| Compound | Symmetry | System | Theory | Remark | Result | lab value |
|---|---|---|---|---|---|---|
| 2H-SiC | P63mc | started as wurtzite | GFN1-xTB (tight binding) | - | structural energy difference relative to the R3m form 21.92 meV atom⁻¹ | - |
| Sn$_2$PbSeTe$_2$ | P3m1, #156 | - | GGA-PBE | - | min. optical phonon freq. at Γ (imag. as negative) 11.95 cm^-1 | - |
| SiGe3 | P-6m2 | +1% uniaxial strain along [1-100] | GGA-PBEsol | - | average transverse strain -0.195 % | - |
| rhombohedral BiFeO$_3$ | R3c, #161 | uniaxial strain ε = -1% along [0001] | MACE-MPA-0 (machine-learned potential) | - | strain energy E$_s$ 0.482 meV atom⁻¹; uniaxial stress (tension positive) -1.192 GPa | - |
| Ti$_2$TaCo$_6$Pt$_3$ | Pmm2, #25 | - | GGA-PBE | doubtful: it includes the strain energy of another functional's geometry | formation energy from the elements -0.39 eV per atom | - |
| W2TiMoSe8 | Pmm2 | - | PBE+D3(BJ) | - | volume 20.0 Å³/atom | - |
| ordered Si$_{2.5}$GeSn$_{0.5}$C | R3m, #160 | - | r2SCAN meta-GGA | - | lattice parameter along the a axis 3.631 angstrom; cell parameter along the c axis 46.08 angstrom; calculated density 4.056 g cm⁻³; mean NN distance 2.126 angstrom | - |
| Ni$_4$AuCuSn$_2$ | R-3m, #166 | - | PW91 | - | density of states within about 0.2 eV of the Fermi energy 0.558 states/eV per atom | - |
| CuZrO3 | R3 | - | GGA-PBEsol | not the ground state | volume 11.3 Å³/atom | - |
| ordered ZnS$_{0.5}$Se$_{0.5}$ | P3m1, #156 | uniaxial strain ε = +4.5% along [11-20] | HSE03 | - | computed bandgap 2.16 eV | - |
| PbS | Cmcm | - | LDA (VWN) | - | computed bandgap 0.95 eV | PbS (phase not stated): band gap = 0.41 eV (direct, bulk) |
| MnFe$_2$PdNi$_2$ | Cm, #8 | (001) biaxial strain, ε = -1.2% | GGA-PBEsol | - | maximum first-shell bond length around palladium 2.605 angstrom; perpendicular strain ε$_⊥$ along the (001) normal 1.295 % | - |
| TiO$_2$ | P3$_1$21, #152 | - | GGA-PBEsol | - | volume 19.7 Å³/atom | TiO2 (P42/mnm): volume = 10.41 Å³/atom (diffraction) |
| CrZr2CN2 | P3m1 | at 6 GPa | GGA-PBE | - | total magnetic moment per atom 0.33 Bohr magnetons per atom | - |
| Li2PNO2 | Cmc21 | +2% biaxial strain in the (010) plane | r2SCAN meta-GGA | - | electron effective mass m* 0.57 m_0 | - |
| ZrTiSi2 | Pmmn | - | rSCAN | doubtful: it includes the strain energy of another functional's geometry | formation energy from the elements -0.58 eV per atom | - |
| ordered Ti$_{0.5}$Hf$_{0.5}$Se$_2$ | P-3m1, #164 | fixed TiPtSe$_4$ cell | rev-vdW-DF2 | - | mean NN distance 2.602 angstrom; average Hf-site bond length (6 nearest neighbors) 2.641 angstrom | - |
| LiNbS3 | R3c | - | GGA-PBE | - | min. optical phonon freq. at Γ (imag. as negative) 75.73 cm^-1 | - |
| P-Cu$_2$WS$_4$ | - | (001) biaxial strain, ε = +1.5% | PBE+D3(BJ) | - | computed minimum vertical band gap 1.661 eV | - |
| Co$_3$Cu | Pmmm, #47 | - | PW91 | - | total magnetic moment per atom 1.23 Bohr magnetons per atom | - |
| cubic BP | - | (111) biaxial strain, ε = -3% | GFN1-xTB (tight binding) | - | strain energy E$_s$ 29.83 meV atom⁻¹; average in-plane stress (tensile positive) -14.06 GPa | - |
| Sb$_2$SeTe$_2$ | - | two-dimensional crystal, ε$_{biax}$ = -3% in plane | PET-OMat-S (machine-learned potential) | - | strain energy E$_s$ 11.97 meV atom⁻¹; average in-plane stress (tensile positive) -2.029 N/m | - |
| TaNbSe2S2I4 | - | sheet, +3% uniaxial strain in its plane, at right angles to a shortest lattice vector | GGA-PBE | doubtful | electron effective mass m* 1.09 m_0 | - |
| ordered AlP$_{0.25}$As$_{0.5}$Sb$_{0.25}$ | Pmm2, #25 | - | PBE+D3(BJ) | - | computed bandgap 0.77 eV | - |
| Li$_2$SrTa$_2$O$_7$ | I4/mmm, #139 | (001) biaxial strain, ε$_∥$ = +2.4%, ε$_⊥$ = 0 | GGA-PBE | without LO-TO splitting | ω$_{max}$(Γ) 755 cm^-1 | - |
| ordered MoSe$_{0.5}$Te$_{1.5}$ | P2$_1$/m, #11 | - | r2SCAN+D3(BJ) | - | minimum first-shell distance around Mo 2.509 angstrom; maximum first-shell bond length around molybdenum 2.862 angstrom | - |
| NaAg$_2$Br$_2$I | P3m1, #156 | (11-20) biaxial strain, ε = +3% | GGA-PBEsol | - | lattice parameter along the a axis 4.273 angstrom; cell parameter along the c axis 10.28 angstrom; calculated density 5.547 g cm⁻³; mean NN distance 2.877 angstrom; minimum first-shell distance around Na 2.947 angstrom; maximum first-shell bond length around sodium 3.263 angstrom | - |
| Al$_3$AsSb$_2$ | I-4m2, #119 | - | PBE+D3 | - | bulk modulus B 57 GPa | - |
| Mg$_2$Pb$_3$As$_3$ | P4mm, #99 | - | r2SCAN+rVV10 | doubtful | density of states within about 0.2 eV of the Fermi energy 0.429 states/eV per atom | - |
| W$_4$Mo$_3$N$_7$ | P-6m2, #187 | (11-20) biaxial strain, ε$_∥$ = +2.4%, ε$_⊥$ = 0 | r2SCAN meta-GGA | - | density of states within about 0.4 eV of the Fermi energy 0.578 states/eV per atom; strain energy E$_s$ 30.79 meV atom⁻¹; average in-plane stress (tensile positive) 19.07 GPa | - |
| ordered SrZr$_{0.5}$Ti$_{0.5}$O$_3$ | P4/mbm, #127 | - | rigid-ion Morse (force field) | - | shear sound speed (polycrystalline) 4.330 km/s; Debye temperature (elastic) 607.0 K | - |
| ordered CuIn$_{0.75}$Ga$_{0.25}$O$_2$ | P2/m, #10 | uniaxial strain ∥ [100]: +3%, transverse dimensions constant | GGA-PBEsol | doubtful: the gap is so narrow that the bands may be inverted | electron effective mass m* 0.47 m_0 | - |